First-principles data

Compound, Space group, Case, Method, Result, experiment
ZrAg₃S₄, "P4̄3m, No. 215", -, r²SCAN, lattice constant a 6.097 angstrom; density 3.979 g/cm3; average distance from each atom to its closest neighbor 2.476 angstrom, -
C₁₈H₁₂N₂Se₂, "P1̄, No. 2", at 6 GPa, rVV10, lattice constant a 3.241 angstrom; length of lattice vector b 7.660 angstrom; c-axis lattice parameter 12.33 angstrom; density 2.327 g/cm3; average distance from each atom to its closest neighbor 1.195 angstrom; minimum first-shell coordination distance d_min of C 1.082 angstrom, -
Rb2MgIBr3, Immm, at 6 GPa, HSE06, lattice constant a 4.989 angstrom; length of lattice vector b 5.322 angstrom; c-axis lattice parameter 16.18 angstrom; density 4.344 g/cm3; average distance from each atom to its closest neighbor 2.728 angstrom; minimum first-shell coordination distance d_min of I 2.661 angstrom, -
ZrMn6Ge6, P6/mmm, spins 120° order, PBEsol, lattice constant a 5.030 angstrom; c-axis lattice parameter 7.980 angstrom; density 8.134 g/cm3; average distance from each atom to its closest neighbor 2.495 angstrom, "ZrMn6Ge6 (P6/mmm): a = 5.142, c = 8.104 Å (300 K, neutron powder diffraction)"
YRh₂P₂, "P4/nmm, No. 129", -, r²SCAN, lattice constant a 4.100 angstrom; c-axis lattice parameter 9.455 angstrom; density 7.453 g/cm3; average distance from each atom to its closest neighbor 2.494 angstrom, -
HfSi₅N₈, "I4̄, No. 82", +3% biaxial strain in the (001) plane, HSE06, lattice constant a 6.847 angstrom; c-axis lattice parameter 6.313 angstrom; density 4.835 g/cm3; average distance from each atom to its closest neighbor 1.763 angstrom; minimum first-shell coordination distance d_min of N 1.713 angstrom; longest N–neighbour distance in the first coordination sphere 1.834 angstrom, -
Pb6CdSnSe8, P2/m, -1% uniaxial strain along [100], HSE06, lattice constant a 7.400 angstrom; length of lattice vector b 4.319 angstrom; c-axis lattice parameter 14.31 angstrom; density 7.758 g/cm3; average distance from each atom to its closest neighbor 2.984 angstrom; minimum first-shell coordination distance d_min of Se 2.899 angstrom, -
K₂Li₄LuScSb₄, "C2/m, No. 12", -, HSE06, lattice constant a 18.88 angstrom; length of lattice vector b 4.627 angstrom; c-axis lattice parameter 8.012 angstrom; density 4.259 g/cm3; average distance from each atom to its closest neighbor 2.904 angstrom; β (conventional cell) 115.1 degrees, -
Pb₇SnS₆Se₂, "P2/m, No. 10", +3% biaxial strain in the (100) plane, HSE06, lattice constant a 7.182 angstrom; length of lattice vector b 4.368 angstrom; c-axis lattice parameter 14.50 angstrom; density 7.097 g/cm3; average distance from each atom to its closest neighbor 2.978 angstrom; minimum first-shell coordination distance d_min of Pb 2.944 angstrom, -
hexagonal Be₃N₂, -, -, HSE06, lattice constant a 2.830 angstrom; c-axis lattice parameter 9.701 angstrom; density 2.717 g/cm3; average distance from each atom to its closest neighbor 1.681 angstrom; minimum first-shell coordination distance d_min of N 1.634 angstrom; longest N–neighbour distance in the first coordination sphere 1.801 angstrom, "a = 2.841, c = 9.693 Å (β), density 2.71 g/cm³ (β, hexagonal, theoretical density)"
Zr5Mo, Cmmm, at 16 GPa, r²SCAN, lattice constant a 4.815 angstrom; length of lattice vector b 14.69 angstrom; c-axis lattice parameter 3.265 angstrom; density 7.937 g/cm3; average distance from each atom to its closest neighbor 2.811 angstrom; mean distance between the zirconium site and the 14 closest atoms 3.140 angstrom, -
Co₂NiAg₃, "P3m1, No. 156", -, PBEsol, lattice constant a 2.686 angstrom; c-axis lattice parameter 13.17 angstrom; density 10.10 g/cm3; average distance from each atom to its closest neighbor 2.585 angstrom; minimum first-shell coordination distance d_min of Ni 2.382 angstrom; longest Ni–neighbour distance in the first coordination sphere 2.702 angstrom, -